With SevenNet-0 (machine-learned potential), we obtain for Sc2SiSe in R-3m, No. 166 (-1.5% strain applied along the [11-20] axis) a strain energy per atom of 0.622 meV atom⁻¹ and an axial stress under uniaxial loading (tensile positive) of -0.632 GPa.
With r2SCAN, we obtain for intermetallic EuMg2La in Fm-3m, No. 225 a density of electronic states g(E) within roughly 0.2 eV on either side of the Fermi level of 1.300 states/eV per atom, a Fermi velocity averaged over the Fermi surface of 2.509 10⁵ m/s, a spin polarisation near the Fermi level of 41.70 % and a highest spin magnetic moment among all atomic sites of 6.573 μ_B.
With r2SCAN+rVV10, we obtain for Ti2Nb2WRu3 in P4mm (P4mm order with 33% unlike pairs) a density of electronic states g(E) within roughly 0.4 eV on either side of the Fermi level of 0.542 states/eV per atom.
Calculations on Pt2Ru2GeSi3 in Pm, No. 6 with LAK (remark: doubtful: it includes the strain energy of another functional's geometry) yield a formation energy of -0.56 eV/atom.
Calculations on K3SeO4F in I4/mcm, No. 140 (under +0.75% shear between [100] and [001]) with r2SCAN (remark: doubtful) yield a harmonic average of the effective mass of holes over crystal directions of 3.026 m0.
Calculations on Rb2CsNbO4 in I-42m with SevenNet-0+D3(BJ) (machine-learned potential) yield a bulk elastic modulus of 33 GPa.
Calculations on Pb3Zn2Te5 (lead zinc telluride) in R-3m, No. 166 with r2SCAN yield a unit-cell edge length a of 4.359 Å, a c-axis length of 54.70 Å, a mass density of 7.696 g/cm³ and an avg. NN distance rNN of 3.076 Å.
Calculations on Heusler Co2MnGa in Fm-3m, No. 225 with PBEsol yield a density of electronic states g(E) within roughly 0.2 eV on either side of the Fermi level of 0.564 states/eV per atom, a Fermi velocity averaged over the Fermi surface of 1.894 10⁵ m/s, a spin polarisation near the Fermi level of 74.53 % and a highest spin magnetic moment among all atomic sites of 2.574 μ_B. Experimentally, it has an ordered moment of 3 μB (L21, for Mn).
With LDA (VWN), we obtain for Pt2Si3 (platinum silicide) in P63/mmc, No. 194 a density of electronic states g(E) within roughly 0.2 eV on either side of the Fermi level of 0.304 states/eV per atom.
Calculations on intermetallic CoNiCu in I4mm, No. 107 with PBEsol+SOC yield a density of electronic states g(E) within roughly 0.2 eV on either side of the Fermi level of 0.943 states/eV per atom, a highest spin magnetic moment among all atomic sites of 1.645 μ_B and a maximum magnitude of the site-projected orbital moment of 0.082 μ_B.
With r2SCAN, we obtain for SrBrCl in Cmmm, No. 65 (remark: without LO-TO splitting) a maximum zone-center phonon frequency (no LO-TO splitting) of 221 cm^-1.
Calculations on GdPdSn in P-62m with MACE-MPA-0 (machine-learned potential) yield an average volume per atom of 22.7 A^3/atom. As measured, GdPdSn (Pnma) has a volume of 22.08 Å³/atom (diffraction).
Calculations on Au3CuInBi in P3m1 with r2SCAN (remark: doubtful: it includes the strain energy of another functional's geometry) yield a formation energy of -0.02 eV/atom.
Calculations on RbCO in I4/mmm, No. 139 with MACE-MPA-0 (machine-learned potential) yield an average volume per atom of 19.5 A^3/atom.
With rev-vdW-DF2, we obtain for Mg2Ge2Se3Te3 in Cm, No. 8 (biaxial ε∥ = +1%, (001) plane) an average volume per atom of 26.9 A^3/atom.
With HSE06, we obtain for Zr2NiS4 (zirconium nickel sulfide) in Cm, No. 8 (-1.5% strain applied along the [010] axis) a calculated minimum direct band gap of 0.672 eV.
Calculations on intermetallic Rh5CoAl6 in Cmmm, No. 65 with HSE06 yield a formation energy of -1.20 eV/atom.
Calculations on La2Ag2AlInGa4 in Pmm2, No. 25 with WC yield a formation energy of -0.51 eV/atom.
With r2SCAN, we obtain for Pb6CdS7 (lead cadmium sulfide) in I4/mmm, No. 139 (biaxial ε∥ = +0.5%, (001) plane) a perpendicular strain ε⊥ along the (001) normal of -0.127 %.
With r2SCAN, we obtain for intermetallic Ni3Pd3Ga2 in Pmmm, No. 47 a formation energy of -0.33 eV/atom.
Calculations on Mg4ZnS4Se in P1, No. 1 with N12 yield a harmonic average of the effective mass of holes over crystal directions of 0.674 m0.
Calculations on platinum disulfide in R-3m, No. 166 (P = 6 GPa) with vdW-DF2 yield an average volume per atom of 21.2 A^3/atom. Experimentally, PtS2 (P-3m1) at ambient pressure has a volume of 18.26 Å³/atom (diffraction).
With PET-OMAD-S (machine-learned potential), we obtain for RbBeAs (rubidium beryllium arsenide) in P63/mmc, No. 194 (in the RbBeP lattice) a stiffness matrix element C44 of 24.08 GPa, a Poisson's ratio νH in the Hill approximation of 0.223, a polycrystalline longitudinal sound velocity of 4.851 km/s, an aggregate shear-wave velocity VS of 2.895 km/s and a Debye temperature (elastic) of 342.0 K.
Calculations on CsMnCoCl6 (cesium manganese cobalt chloride) in P312, No. 149 with PBEsol (remark: doubtful) yield a harmonic average of the effective mass of holes over crystal directions of 4.409 m0.